* hexagonal GeSb4Te7 (P-3m1): MGGAC theoretical minimum vertical band gap 0.439 eV
* As2O3 (P31c), at 5 GPa: DFT-HSE06 theoretical minimum vertical band gap 3.722 eV; vs measured: As2O3 (monoclinic, P21/c) at ambient pressure: band gap = 4.0 eV
* Cu2Bi2O2SSe (P4mm), -1.2% uniaxial strain along [001]: r²SCAN+D4 theoretical minimum vertical band gap 0.808 eV; vs measured: unstrained BiCuOS0.5Se0.5 (alloy, P4/nmm): band gap = 0.89 eV (infrared diffuse reflectance)
* ordered Cd0.25Zn0.25Hg0.5S0.25Te0.75 (Amm2), -1.6% biaxial strain in the (001) plane: DFT-HSE06 theoretical minimum vertical band gap 0.642 eV, strain-induced change in total energy 2.675 meV/atom, average in-plane stress (σ_xx + σ_yy)/2 (tensile > 0) -0.828 GPa
* chalcopyrite ZnGeP2, +1.2% biaxial strain in the (001) plane: GW (G0W0 from r²SCAN) theoretical minimum vertical band gap 1.859 eV; vs measured: unstrained ZnGeP2 (I-42d): smallest direct gap = 2.34 eV (300 K, reflectance spectra)
* rhombohedral KNbO3: DFT-HSE06 theoretical minimum vertical band gap 4.578 eV
* Hg3Se2Te (P3m1): LC-ωPBE theoretical minimum vertical band gap 3.760 eV
* ordered MgSn0.5Si0.5N2 (I-42m), -3% uniaxial strain along [100]: DFT-PBEsol theoretical minimum vertical band gap 1.832 eV
* Fr2NbOF5 (I4mm), -4.5% uniaxial strain along [100]: DFT-HSE06 theoretical minimum vertical band gap 6.265 eV
* TaRuAs (F-43m), +1.5% biaxial strain in the (111) plane: GW (G0W0 from r²SCAN) theoretical minimum vertical band gap 1.205 eV
* BaAg2GeSSe3 (P1), -1% uniaxial strain along [100]: evGW0@r²SCAN theoretical minimum vertical band gap 1.658 eV
* RbSrCaO6I (R3), at 2.5 GPa: rev-vdW-DF2 theoretical minimum vertical band gap 2.001 eV
* Rb4PdPtH4 (Cmmm), on the lattice of Cs4PdPtH4: DFT-HSE06 theoretical minimum vertical band gap 1.802 eV
* K2SrMg2S4 (C2/m): DFT-PBEsol theoretical minimum vertical band gap 2.529 eV
* KSbO2 (C2/c): revPBE0 theoretical minimum vertical band gap 3.681 eV
* Zn7S4Se3 (R3m): DFT-HSE06 theoretical minimum vertical band gap 2.598 eV
* BaZrPb2O6 (P4mm): DFT-r2SCAN theoretical minimum vertical band gap 1.710 eV
* IrSF (P3m1), at 2 GPa: GW (G0W0 from r²SCAN) theoretical minimum vertical band gap 3.015 eV
* BeHgS2 (Pmn2_1): DFT-PBEsol theoretical minimum vertical band gap 1.101 eV
* Mg2GaBiO6 (R3), -1.5% biaxial strain in the (10-10) plane: AM05 theoretical minimum vertical band gap 1.630 eV
* BeHg2Te3 (Cmc2_1): B1WC theoretical minimum vertical band gap 1.232 eV
* Al2BAs3 (P3m1), +2% biaxial strain in the (0001) plane: B3PW91 theoretical minimum vertical band gap 1.443 eV
* Sn2S3Se (P-1), +1.6% biaxial strain in the (100) plane: PBEsol+D3 theoretical minimum vertical band gap 0.732 eV
* MgZn3O4 (Cmmm), -1.6% uniaxial strain along [100]: DFT-HSE06 theoretical minimum vertical band gap 3.202 eV; vs measured: Mg0.25Zn0.75O (alloy, wurtzite, P63mc): band gap = 3.8 eV (film, 300 K, optical absorption)
* InBr2Cl (P1): GAM theoretical minimum vertical band gap 2.857 eV
* BaCdW2O8 (I-4m2): DSH theoretical minimum vertical band gap 6.587 eV
* Cs2NaIrCl6 (Fm-3m), +0.8% uniaxial strain along [110]: DFT-r2SCAN theoretical minimum vertical band gap 1.929 eV
* PbBiVO5 (P-1), at 2.5 GPa: DFT-HSE06 theoretical minimum vertical band gap 3.979 eV
* CsClF6 (R-3m), -1% uniaxial strain along [11-20]: DFT-HSE06 theoretical minimum vertical band gap 4.722 eV
* CuInSiTe4 (I-4): DFT-r2SCAN theoretical minimum vertical band gap 1.362 eV
* ScI3 (R-3), +3% biaxial strain in the (0001) plane, other dimensions held: DD-RSH-CAM theoretical minimum vertical band gap 4.330 eV
* CaYAgSe3 (Cmcm), on the lattice of SrYAgSe3: DFT-HSE06 theoretical minimum vertical band gap 2.372 eV